[HSEsol] Ba2ZrSnO6 (barium zirconium tin oxide) (#123): calculated band gap = 4.24 eV [experimental value: BaZr0.5Sn0.5O3 (alloy, Pm-3m): band gap 4.2 eV (UV-vis diffuse reflectance at room temperature)]